Computed values

Within DFT-PBE, Ga [Fm-3m] is found to have a volume of 19.0 Å³/atom. In the lab, Ga (Cmcm) shows a volume of 18.68 Å³/atom (257 K, diffraction).

Within HSE06@PBE, an atomically thin sheet of Mo4Se7S [R3m] (1-layer) is found to have a theoretical smallest direct gap of 1.927 eV.

An atomically thin sheet of BeZnSi2C2S2 was studied in PBE+D3(BJ) (remark: doubtful: it includes the strain energy of another functional's geometry), where its energy of mixing from BeSiCS and ZnSiCS as such sheets equals -8.174 meV/atom.

The (100) surface of ThPt2Si2 [P4/nmm] (4.3 Å film) was studied in DFT-r2SCAN, where its surface energy equals 1.53 J/m2.

Within DFT-PBEsol, Hf2ZrC3 [P-3m1] is found to have a volume of 12.4 Å³/atom.

A sheet of MoSe2 [P21/m] (3 layers) was studied in PBE+D3(BJ), where its work function equals 5.08 eV. In the lab, MoSe2 (phase not stated) shows a work function of 4.3 eV (exfoliated monolayer on graphene/SiC, in ambient air, n-type, Kelvin probe microscopy).

Within vdW-DF-cx, the (010) surface of Ga2AsSb [Pmc21] (14.6 Å film) is found to have a theoretical smallest direct gap of 0.243 eV. Measurements on bulk GaAs0.5Sb0.5 (alloy, F-43m) find a band gap of 0.81 eV.

Within WC, the (11-20) CdZnS2 surface [R3m] (8.0 Å thick layer) (remark: doubtful: it includes the strain energy of another functional's geometry) is found to have a surface energy of 0.46 J/m2.

the (100) barium monosilicide surface [Cmcm] (5.0 Å thick layer) was studied in DFT-PBE, where its mean distance to the nearest neighbour equals 2.812 Å, its distance between the film's outermost nuclei equals 3.366 Å and its shortest distance between two atoms equals 2.433 Å.

The point defect V_Se^0 (site 2 of 2) in InGa3Se2S2 [P3m1] (pure-element reservoirs, 32-atom supercell) was studied in SevenNet-0+D3(BJ) (machine-learned potential), where its defect formation energy equals 2.31 eV.

GeGaSbTe4 [R3m] was studied in rev-vdW-DF2, where its energy of formation equals -0.13 eV/atom.

C substituting for N in MoN [P63/mmc] (1 in 16) was studied in DFT-PBEsol, where its lattice constant a equals 2.835 Å, its lattice constant c equals 11.29 Å, its mean distance from the doped site to its 6 nearest neighbours equals 2.149 Å and its change in volume per atom equals 0.192 %.